First-principles data

Formula & Symmetry & System & experimental value & Functional & Volume [Å³/atom] \\
\hline
Zn$_2$SSe & P3m1 & +0.75% isotropic strain within the (0001) plane & - & DFT-PBEsol & 21 \\
Li$_2$HfMoO$_6$ & R3 & -0.8% isotropic strain within the (0001) plane & - & revPBE & 12 \\
Pt$_2$Co$_2$GeSi$_3$ & Pm & -1.2% isotropic strain within the (001) plane & - & PET-MAD-S 1.6 (machine-learned potential) & 14 \\
FeAlO3 & R32 & - & FeAlO3 (Pna21): volume = 9.82 Å³/atom (30 K, diffraction) & DFT-PBEsol & 9 \\